Cu1 Ga3 Tm1 [I4mm, tetragonal] was studied in DFT-r2SCAN (remark: 4f moments left out), where its net magnetization equals 0.00 Bohr magnetons per atom.
Within r2SCAN+rVV10, the (111) surface of LaPt [Cmcm] is found to have a vacuum work function of 3.03 eV.
Ac1 Ba2 Pb1 [Fm-3m, cubic] was studied in r2SCAN+rVV10, where its mass density equals 6.95 g/cm³, its energy above the convex hull of competing phases equals 438 meV per atom, its E_coh equals 2.97 eV/atom and its N(EF) equals 1.22 per eV per atom.
Within DFT-r2SCAN, a Ni1 Pr1 Sb1(10-12) slab [P63/mmc, hexagonal] (spin polarization neglected) is found to have a vacuum work function of 3.23 eV.
full-Heusler Pd2MnGe was studied in DFT-r2SCAN, where its mass density equals 9.55 g/cm³, its energy above the convex hull of competing phases equals 59 meV per atom, its E_coh equals 4.25 eV/atom and its N(EF) equals 0.41 per eV per atom.
Within DFT-r2SCAN, cubic Laves phase ThIr2 is found to have a formation enthalpy of -0.86 eV/atom. Measurements on it find a formation enthalpy of -234 kJ/mol, or -0.808 eV per atom (give or take 0.035, by high-temperature direct synthesis calorimetry).
Within PET-MAD (on structures that it relaxed, not DFT), an Al2 Ni1 Sc1(010) slab [Cmcm, orthorhombic] is found to have an energy barrier for dissociating gaseous NH3 on the surface from a machine learning force field (MLFF), with structures optimised by the same model of 0.00 eV and an energy barrier for NH3(ads) dissociation from a machine learning force field (MLFF), with structures optimised by the same model of 0.78 eV.
Lu1 Na1 O2 [I41/amd, tetragonal] was studied in DFT-r2SCAN, where its computed electronic band gap equals 4.57 eV.
AlAs:Cd ([Cd] = 10^19 cm⁻³, growth temperature 900 °C, anion share 0.85) was studied in VASP (PBEsol with hybrid band edges) (remark: in holes, at the solubility limit), where its log₁₀(doping limit/cm⁻³) equals 17.96.
Within DFT-r2SCAN, GaN: GaN with 2 Ga and 1 Mg added, in charge state +2, structure bff94b is found to have an E − E_start of -0.32 eV.
Within our DFT code (PBEsol), Si: the Si(001) surface with 1 As, 1 P and 4 H added, structure 52ed40 is found to have an E − E_start of -2.22 eV.
Within VASP (PBEsol with hybrid band edges), Ga-doped Ge (10^20.22 cm⁻³) grown at 800 °C is found to have a log₁₀(p/cm⁻³) of 20.22, a log10 of the compensating charge density in cm⁻³ of 13.79 and a dopant supersaturation of -0.255 eV.
Within DFT-r2SCAN, an Al12 Ni1(001) slab [I4/mmm, tetragonal] (spin polarization neglected) is found to have a surface formation energy of 1.10 J/m².
a N2 Pa1 Ra1(0001) slab [R-3m, rhombohedral] was studied in DFT-r2SCAN, where its vacuum work function equals 2.61 eV.
ZnTe:P ([P] = 10^18.8 cm⁻³, growth temperature 1000 °C, anion share 0.1) was studied in our DFT code (r2SCAN), where its log₁₀(p/cm⁻³) equals 18.80, its log10 of the compensating charge density in cm⁻³ equals 13.9, its log₁₀ of the solubility C_sol in cm⁻³ equals 20.43 and its dopant supersaturation equals -0.885 eV.
Within effective-mass theory with HSE06 parameters and dopant level, GaP containing 1×10¹⁷ Zn atoms/cm³ and strained by +0.165% is found to have an EB of 55.9 meV and a root-mean-square radius of 2.17 nm.